| Compound | Space group | Case | lab value | Theory | Average volume per atom [Å^3/atom] |
|---|---|---|---|---|---|
| Pb2SSe | R-3m | at 1.5 GPa | - | LAK | 29 |
| cubic Na<sub>3</sub>PS<sub>4</sub> | I-43m | - | Na3PS4 (P-421c): volume = 21.44 Å³/atom (300 K, diffraction) | MACE-MPA-0+D3(BJ) (machine-learned potential) | 20 |
| brucite H2MgO2 | P-3m1 | - | volume = 8.20 Å³/atom (diffraction) | r²SCAN+rVV10 | 8 |
| orthorhombic AlB<sub>3</sub>N<sub>4</sub> | Imm2 | - | - | PET-MAD-S 1.6+D3(BJ) (machine-learned potential) | 10 |
| Co4GeSi3 | R3 | at 2.5 GPa | - | PBE+rVV10L | 11 |
| Sn4S3Te | R-3m | - | - | GGA-PBEsol | 25 |
| Si2CGe | P3m1 | +1% biaxial strain in the (0001) plane | - | PET-OMat-S (machine-learned potential) | 16 |
| tetragonal WSi<sub>2</sub> | I4/mmm | under biaxial strain of -2% in the (001) plane | unstrained WSi2 (I4/mmm): volume = 13.48 Å³/atom (diffraction) | MACE-MPA-0 (machine-learned potential) | 13 |
| alpha-GeTe | R3m | - | GeTe (Fm-3m): volume = 27.27 Å³/atom (diffraction) | GGA-PBEsol | 26 |
| WNbS3Se | Pm | - | - | PBE+D3(BJ) | 19 |
| RhCu2Al3 | Fmm2 | - | - | MACE-MPA-0 (machine-learned potential) | 14 |
| NaLiTe | P4/nmm | - | NaLiTe (Pnma): volume = 25.07 Å³/atom (diffraction) | GGA-PBE | 25 |
| tetragonal Y<sub>2</sub>PdInSn<sub>4</sub> | P4/mmm | uniaxial [110] strain of -1.5% | - | GGA-PBEsol | 23 |
| rhombohedral LiInPCl | R3m | - | - | PBE+D3 | 24 |
| rhombohedral W<sub>3</sub>Mo<sub>4</sub> | R-3m | - | - | r²SCAN | 16 |
| rhombohedral CdHgSTe | R3m | - | - | PBEsol+D3 | 29 |
| monoclinic Ti<sub>3</sub>PtSi<sub>4</sub> | Pm | - | - | GGA-PBE | 15 |
| CoNi3Si8 | Cmmm | - | - | r²SCAN | 13 |
| fluorite-type CoSi<sub>2</sub> | - | uniaxial [111] strain of +2% | unstrained CoSi2 (Fm-3m): volume = 12.87 Å³/atom (diffraction) | GGA-PBE | 13 |
| cubic WMoO<sub>6</sub> | Fm-3m | - | - | GGA-PBE | 14 |
| rhombohedral Ba<sub>4</sub>HfO<sub>6</sub> | R-3c | - | - | SevenNet-0 (machine-learned potential) | 19 |
| tetragonal Zn<sub>4</sub>GeSiO<sub>8</sub> | I-4 | uniaxial [100] strain of +4.5% | - | GGA-PBEsol | 12 |
| tetragonal Cu<sub>2</sub>PbPAs | P4mm | pressurized to 2 GPa | - | GGA-PBE | 21 |
| tetragonal Ti<sub>2</sub>Nb<sub>2</sub>VN<sub>5</sub> | I4mm | under biaxial strain of -1% in the (100) plane | - | GGA-PBEsol | 10 |
| HfZrNb2O8 | P2/m | +1.6% uniaxial strain along [001] | - | PET-OMat-S (machine-learned potential) | 11 |
| trigonal Sn<sub>3</sub>SeTe<sub>2</sub> | P-3m1 | pressurized to 8 GPa | - | GGA-PBE | 27 |
| cubic perovskite PbHfO<sub>3</sub> | - | - | PbHfO3 (Pbam): volume = 14.12 Å³/atom (diffraction) | LDA | 14 |
| tetragonal In<sub>2</sub>PAs | P-4m2 | uniaxial [100] strain of +3% | - | PBE+D3(BJ) | 27 |
| trigonal MgHg<sub>2</sub>N<sub>2</sub> | P-3m1 | - | - | PW91 | 14 |
| EuRhAs2 | Pnma | - | - | PBE+U | 22 |
| tetragonal Pb<sub>3</sub>SnSe<sub>4</sub> | P4/mmm | - | - | PET-OMat-S (machine-learned potential) | 29 |
| tetragonal CaIrSi<sub>3</sub> | I4mm | - | - | GGA-PBE | 18 |